Q: What does HSE give for P substituting for S in Zn3STe2 (P63mc) (1 in 8)?
A: The calculated widest gap near the Fermi level is 1.345 eV and the calculated gap between filled and empty levels is 0.000 eV.

Q: What does HSE give for P substituting for O in CaSnO3 (R-3) (1 in 24)?
A: The calculated widest gap near the Fermi level is 1.865 eV, the calculated gap between filled and empty levels is 1.865 eV, the net spin moment of the cell is 1 μB and the largest spin moment on one atom is 0.497 μB.
In the lab, undoped CaSnO3 (R-3) shows a band gap of 4.4 eV (powder, optical absorption).

Task: estimate the HSE result for CuAl₂AsSe₂ (I4̄m2, #119).
Answer: calculated widest gap near the Fermi level 1.835 eV and calculated gap between filled and empty levels 1.835 eV

Q: What does DD-r2SCANH give for Pb substituting for Si in diamond cubic Si (Fd-3m) (1 in 54)?
A: The calculated widest gap near the Fermi level is 1.083 eV and the calculated gap between filled and empty levels is 1.083 eV.
Experimentally, undoped Si (diamond structure, Fd-3m) has a band gap of 1.1 eV (0 K).

Q: What does TM give for the Va_Na[0] defect in sodium hexafluoroiridate(IV) (P3̄1m, #162) (27-atom cell)?
A: The calculated widest gap near the Fermi level is 2.465 eV and the calculated gap between filled and empty levels is 0.000 eV.

Task: estimate the HISS result for the As_S defect (site 2 of 2) in Sc₃InS₆ (R3, #146) (16.7% As).
Answer: calculated widest gap near the Fermi level 1.077 eV, calculated gap between filled and empty levels 1.077 eV, net spin moment of the cell 1 μB and largest spin moment on one atom 0.474 μB

Task: estimate the GGA-PBEsol result for the Se_S defect (2-fold site) in sodium metathioborate (R3̄c, #167) (1 in 24).
Answer: calculated widest gap near the Fermi level 2.341 eV and calculated gap between filled and empty levels 2.341 eV

Task: estimate the PBE0 result for the Cr_Cu defect in RaCuB₂O₅ (C2, #5) (1 in 6) (remark: doubtful).
Answer: calculated widest gap near the Fermi level 3.273 eV

Task: estimate the HSE result for the Bi_Ca defect in CaZnO₂ (Pnma, #62) (1 in 8).
Answer: calculated widest gap near the Fermi level 3.214 eV and calculated gap between filled and empty levels 0.000 eV

Task: estimate the DFT-LDA result for Rb₂ZrClBr₅ (I4mm, #107).
Answer: calculated widest gap near the Fermi level 2.569 eV and calculated gap between filled and empty levels 2.569 eV

Q: What does r²SCAN give for a neutral H interstitial in Sc6InN7 (R-3) (28-atom cell)?
A: The calculated widest gap near the Fermi level is 1.111 eV and the calculated gap between filled and empty levels is 0.000 eV.

Q: What does r2SCAN+D3(BJ) give for ordered In₀.₂₅Al₀.₇₅As (P3m1, #156)?
A: The calculated widest gap near the Fermi level is 1.547 eV and the calculated gap between filled and empty levels is 1.547 eV.

Task: estimate the HSE result for the As_Se defect (site 4 of 8) in Cd₄HgZn₃Se₈ (P3m1, #156) (1 in 24) (remark: doubtful: a missing or small moment may come from starting with too little spin, or none).
Answer: calculated widest gap near the Fermi level 1.053 eV, net spin moment of the cell 0.000 μB and largest spin moment on one atom 0.001 μB

Task: estimate the r²SCAN result for N substituting for O in CaO (P63/mmc) (1 in 16) (remark: doubtful: the run may have ended in a false, metastable or unconverged electronic or spin state).
Answer: calculated widest gap near the Fermi level 2.756 eV and calculated gap between filled and empty levels 0.000 eV
In experiments on undoped CaO (Fm-3m), the band gap is 7.0 eV.

Task: estimate the N12-SX result for Bi substituting for Sn in Ba3Sn2O7 (I4/mmm) (1 in 4) (remark: doubtful).
Answer: calculated widest gap near the Fermi level 1.101 eV, net spin moment of the cell 0.500 μB and largest spin moment on one atom 0.124 μB

Q: What does HSE give for the Ga_In defect in InAlB₄N₆ (P3m1, #156) (1 in 4)?
A: The calculated widest gap near the Fermi level is 1.956 eV and the calculated gap between filled and empty levels is 1.956 eV.